According to DFT-HSE06, rhombohedral ZnHg₂F₆ (space group R3̄) has a net spin moment of 0.00 μ_B/atom.
According to r²SCAN+rVV10, trigonal Be₂MgN₂ (space group P3̄m1) has a theoretical band-gap energy of 4.76 eV.
At the r²SCAN+U+rVV10 level, cubic potassium manganese chloride (KMnCl₃) (space group Pm3̄m) shows a formation energy from the elements of -1.89 eV atom⁻¹. In experiments on KMnCl3 (phase not stated), the formation enthalpy is -223.4 kcal/mol (298 K, solution calorimetry).
According to DFT-r2SCAN, LiOsB (space group Pnma) (no spin) has a ρ_calc of 10.50 g/cm³, a cohesive energy of 5.38 eV atom⁻¹ and an electronic DOS g(EF) of 0.34 per eV per atom.
According to DFT-PBE, tetragonal Pt₂USi₂ (space group P4/nmm) has a theoretical band-gap energy of 0.00 eV. In the lab, Pt2USi2 (P4/nmm) shows a band gap of 0 eV (a metal, no gap).
At the GW (G₀W₀@r²SCAN) level, orthorhombic Cs₂AlH₆B (space group Cmcm) (start: r²SCAN) shows a theoretical band-gap energy of 2.02 eV.
At the DD-r²SCANH with spin-orbit coupling level, orthorhombic TaCuRb₂S₄ (space group Fddd) shows a theoretical band-gap energy of 4.28 eV.
At the DFT-r2SCAN level, orthorhombic Mn₃Sb (space group Cmcm) shows a net spin moment of 0.00 μ_B/atom.
At the r²SCAN+rVV10 level, monoclinic NbTlOCl₄ (space group C2) shows a ρ_calc of 4.53 g/cm³, an E_hull (compound itself excluded from the hull) of -9 meV atom⁻¹ and a cohesive energy of 4.26 eV atom⁻¹.
According to DFT-r2SCAN, tetragonal InIr₂Pa₂ (space group P4/mbm) has an average volume per atom of 21.4 Å³/atom.
At the r²SCAN+rVV10 level, PdAu2Cl4 (space group C2/m) shows a net spin moment of 0.00 μ_B/atom.
According to DFT-PBE, chalcopyrite SnMgAs₂ has an average volume per atom of 28.6 Å³/atom.
According to DFT-r2SCAN, triclinic Mo₆PbSe₆S₂ (space group P1̄) has a ρ_calc of 6.96 g/cm³, an E_hull (compound itself excluded from the hull) of 28 meV atom⁻¹, a cohesive energy of 4.49 eV atom⁻¹ and an electronic DOS g(EF) of 0.39 per eV per atom.
According to optB86b-vdW, ScCuSn (space group P63mc) has a formation energy from the elements of -0.58 eV atom⁻¹.
At the DFT-r2SCAN level, cubic tantalum monoxide (TaO) (space group Pm3̄m) shows an elastic shear modulus of 180 GPa and an E of 445 GPa.
At the a learned potential, which relaxed it where DFT didn't level, triclinic NbRu₂CsTe₆ (space group P1̄) shows a volume V from ML-potential-only geometry optimization of 32.06 Å³/atom, a formation energy of the structure optimised solely with a machine-learnt potential of -0.542 eV atom⁻¹ and a distance to the convex hull for the structure optimised solely with a machine-learnt potential of 72 meV atom⁻¹.
According to DFT-PBE, Cr3Si-type Nb₃Si has an average volume per atom of 16.7 Å³/atom. Experiment gives Nb3Si (Pm-3m) a volume of 18.79 Å³/atom (diffraction).
At the DFT-PBE level, AgAuF8 (space group C2/c) shows a net spin moment of 0.00 μ_B/atom.
At the r²SCAN+rVV10 level, triclinic Na₂RuO₆H₆ (space group P1̄) shows a formation energy from the elements of -1.28 eV atom⁻¹.
According to DFT-r2SCAN, orthorhombic BeB₇ (space group Ima2) has a formation energy from the elements of -0.07 eV atom⁻¹.
At the DFT-HSE06 level, orthorhombic strontium hafnate (SrHfO₃) (space group Imma) shows a theoretical smallest direct band-gap energy Eg,dir of 5.72 eV. In the lab, SrHfO3 (Pnma) shows a band gap of 6.1 eV (film, spectroscopic ellipsometry).
At the a fit to the RPA's screening (on r²SCAN's bands) level, PbMg2I6 (space group P-3m1) shows an inverse range of the dielectric screening of 1.17 Å⁻¹.
At the DFT-r2SCAN level, monoclinic EuPSe₃ (space group P2₁/c) shows a net spin moment of 1.40 μ_B/atom.
According to r²SCAN+rVV10, FeGa2S4 (space group I-42m) has a formation energy from the elements of -0.75 eV atom⁻¹.